Formula & Symmetry & Case & observed & Method & Remark & Result \\
\hline
Mg2Zr2Al & I4/mmm & - & - & HSE12 & - & lowest optical phonon at the zone centre (negative if imaginary) 106.0 cm⁻¹ \\
Zr-Ti-Cu-Cd compound ZrTi2CuCd2 & I4/mmm & using the ZrTi2CuIn2 cell parameters & - & PBEsol & - & lowest optical phonon at the zone centre (negative if imaginary) 60.83 cm⁻¹ \\
Cu3GeN & Pm-3m & - & - & PET-MAD-S 1.6 (machine-learned potential) & - & bulk modulus 126 GPa \\
Mg-Au-Rh compound Mg2AuRh & P4/mmm & - & - & LDA & - & formation energy -0.6 eV per atom \\
Na5CuSbAs & R3m & - & - & r2SCAN+D3(BJ)+SOC & - & mean electron effective mass 0.54 electron masses \\
niobium telluride (NbTe) & P63/mmc & - & - & LDA & - & volume 21 Å³ per atom \\
cesium rubidium gold bromide (Cs3Rb3Au2Br4) & C2/m & - & - & MACE-MPA-0 (machine-learned potential) & - & transverse speed of sound in a polycrystal 1.146 km/s; elastic Debye temperature 106.5 K \\
chalcopyrite AgGaS2 & I-42d & - & electronic permittivity = 5.7 (optical reflectivity), refractive index = 2.4 (chalcopyrite) & LDA & doubtful & mean electronic relative permittivity 7.720; long-wavelength refractive index (mean over directions) 2.779 \\
CdSiP2 chalcopyrite & - & - & formation enthalpy = -108.8 kJ/mol & PBEsol & - & formation energy -0.2 eV per atom \\
Co & R-3m & - & Co (phase not stated): ordered moment = 1.71 μB (for Co, spin moment, 3d plus 4s, neutron diffraction) & r2SCAN & - & density of states within about 0.2 eV of the Fermi level 0.830 states/eV per atom; mean Fermi velocity 3.704 10⁵ m/s; spin polarisation near the Fermi level -69.29 %; largest spin moment on one atom 1.882 μB \\
Nb-Al-Co compound NbAlCo4 & F-43m & - & - & r2SCAN & doubtful & volume 12 Å³ per atom \\
Mg2Pb2SeTe3 & P-4m2 & - & - & r2SCANh & - & calculated band gap 1.7 eV \\
LiYPdSn & F-43m & - & - & HSE12s & - & calculated smallest direct gap 0.947 eV \\
Mg-Zr compound MgZr3 & Pmmn & - & - & HSE06 & - & calculated band gap 0.0 eV \\
Cu2Al2SeSTe2 & C2 & +3% strain along [010], no Poisson relaxation & - & PBEsol & doubtful & static dielectric constant 11 \\
SrMgAg2AlIn & C2/m & - & - & PBEsol & - & formation energy -0.3 eV per atom \\
Zr-Ni-Ga compound ZrNi4Ga & F-43m & - & - & PBEsol & - & Drude plasma energy (mean over directions) 3.170 eV; resistivity times mean free path, ρλ (mean over directions) 12.39 10⁻¹⁶ Ω m²; Poisson's ratio (Hill average) 0.343; longitudinal speed of sound in a polycrystal 5.684 km/s; transverse speed of sound in a polycrystal 2.778 km/s; elastic Debye temperature 399.6 K \\
coesite (SiO2) & - & biaxial ε_∥ = -1%, (010) plane & unstrained SiO2 (P42/mnm): optical gap = 8.75 eV (single crystal, 290 K, optical absorption threshold) & HSE06 & - & calculated smallest direct gap 7.948 eV \\
Ti-Zn-Sn compound TiZn2Sn & P4/mmm & - & - & r2SCAN & - & resistivity times mean free path, ρλ (in the basal plane) 15.94 10⁻¹⁶ Ω m²; resistivity times mean free path, ρλ (along c) 16.29 10⁻¹⁶ Ω m² \\
cesium rubidium nickel oxide (Cs3RbNi2O4) & Amm2 & - & - & r2SCAN & doubtful & hole mass (harmonic mean over directions) 2.239 m_e \\
HfTiNS & P63mc & - & - & rev-vdW-DF2 & - & volume 13 Å³ per atom \\
In5AsSb4 & R3m & - & - & PBEsol & - & elastic Debye temperature 199.2 K \\
Ag2Au & I4/mmm & +1% biaxial strain in the (001) plane & - & MACE-MPA-0 (machine-learned potential) & - & volume 18 Å³ per atom \\
chalcopyrite CuGaTe2 & I-42d & - & - & r2SCAN & - & volume 27 Å³ per atom \\
YNi2Ga2C & P4/mmm & - & - & HISS & - & calculated band gap 0.0 eV \\
antiperovskite Sr3PbO & Pm-3m & - & - & PBEsol & - & lowest optical phonon at the zone centre (negative if imaginary) 72.23 cm⁻¹ \\
NaNiO2 & P21/c & +3% shear strain between [100] and [010] & - & PBEsol+DMFT & - & largest lasting moment of a d shell in the paramagnet 1.003 μB; largest instantaneous moment of a d shell 1.372 μB; mass enhancement of the quasiparticles 3.935 \\
Na2InAlSe4 & I-4 & - & - & PBEsol+D3(BJ) & doubtful: it relaxed to a cell whose proportions differ from the given one's by over 8% & calculated band gap 1.8 eV \\
Sn3HfO8 & C2/m & on the lattice of Sn3GeO8 & - & HSE03+SOC & - & calculated band gap 4.4 eV \\
Au-In-Sn compound Au4InSn3 & Pmm2 & using the Au4AgSn3 cell parameters & - & HSE06 & without LO-TO splitting & highest zone-center phonon frequency 174 cm⁻¹ \\
Ni3Si & Pm-3m & -1% uniaxial strain along [110] & - & PBEsol & - & density of states within about 0.2 eV of the Fermi level 0.548 states/eV per atom; mean Fermi velocity 1.521 10⁵ m/s; energy relative to the unstrained cell 1.065 meV/atom; uniaxial stress, positive in tension -3.398 GPa \\
AgBiOTe & Cmme & external pressure of 1.5 GPa & - & MACE-MPA-0 (machine-learned potential) & - & volume 22 Å³ per atom \\